DFT results

TaWSe2Te2 (space group P3m1, trigonal), at a pressure of 8 GPa by rev-vdW-DF2 => lattice parameter a 3.388 Å, unit-cell edge length c 12.63 Å, ρ_calc 10.29 g/cm³, ⟨d_NN⟩ 2.609 Å, minimum distance from Se to its nearest neighbors 2.536 Å, longest Se–X distance (X = first-shell neighbor) 2.561 Å
CdSiSe2 (space group P-6m2) by rev-vdW-DF2 => lattice parameter a 4.330 Å, unit-cell edge length c 12.51 Å, ρ_calc 4.880 g/cm³, ⟨d_NN⟩ 2.539 Å
Sn9Co5Tm2 (space group I4/mmm, tetragonal) by GGA-PBE => lattice parameter a 6.310 Å, unit-cell edge length c 15.69 Å
Mg2GeO2S2 (space group Cm), +1.2% biaxial strain in the (001) plane by GGA-PBEsol => lattice parameter a 11.73 Å, lattice parameter b 6.781 Å, unit-cell edge length c 5.431 Å, ρ_calc 3.342 g/cm³, ⟨d_NN⟩ 2.016 Å, minimum distance from Mg to its nearest neighbors 2.100 Å
TiSnS4, sheet by GGA-PBE => lattice parameter a 3.559 Å, lattice parameter b 6.299 Å, ⟨d_NN⟩ 2.485 Å, thickness between the outermost atoms 2.899 Å, minimum distance from S to its nearest neighbors 2.453 Å, longest S–X distance (X = first-shell neighbor) 2.628 Å
Janus SnSSe by PBE+D3(BJ) => lattice parameter a 3.753 Å, unit-cell edge length c 5.908 Å, ρ_calc 5.293 g/cm³, ⟨d_NN⟩ 2.643 Å
CsCl-type InRh (space group Pm-3m, cubic) by GGA-PBE => lattice parameter a 3.239 Å, ρ_calc 10.64 g/cm³, ⟨d_NN⟩ 2.805 Å; vs experiment: a = 3.2 Å (CsCl type (B2))
ordered Sc0.5Al0.5N (space group P3m1, trigonal) by GGA-PBE => lattice parameter a 3.344 Å, unit-cell edge length c 5.186 Å, ρ_calc 3.305 g/cm³, ⟨d_NN⟩ 1.955 Å, shortest interatomic distance involving Al 1.897 Å
ordered ZnS0.8Te0.2 (space group I-4m2, tetragonal), -4.5% biaxial strain parallel to (001) by DFT-LDA => lattice parameter a 3.691 Å, unit-cell edge length c 28.50 Å, ρ_calc 4.985 g/cm³, ⟨d_NN⟩ 2.310 Å, minimum distance from Zn to its nearest neighbors 2.285 Å, longest Zn–X distance (X = first-shell neighbor) 2.522 Å
alpha-MnTe (space group P63/mmc) by GGA-PBE => lattice parameter a 4.100 Å, unit-cell edge length c 6.446 Å, ρ_calc 6.461 g/cm³, ⟨d_NN⟩ 2.864 Å, minimum distance from Te to its nearest neighbors 2.864 Å, longest Te–X distance (X = first-shell neighbor) 2.864 Å; vs experiment: a = 4.138, c = 6.705 Å (polycrystal, 290 K, neutron powder diffraction), density 6 g/cm³ (hexagonal, 298 K)
NbVC2 (space group P-6m2, hexagonal), -3% biaxial strain parallel to (0001) by GGA-PBEsol => lattice parameter a 2.937 Å, unit-cell edge length c 5.120 Å, ρ_calc 7.291 g/cm³, ⟨d_NN⟩ 2.095 Å, minimum distance from V to its nearest neighbors 2.064 Å, longest V–X distance (X = first-shell neighbor) 2.064 Å
Co2PdMn (space group P4mm, tetragonal) by GGA-PBE => lattice parameter a 2.789 Å, unit-cell edge length c 13.10 Å, ρ_calc 9.105 g/cm³, ⟨d_NN⟩ 2.518 Å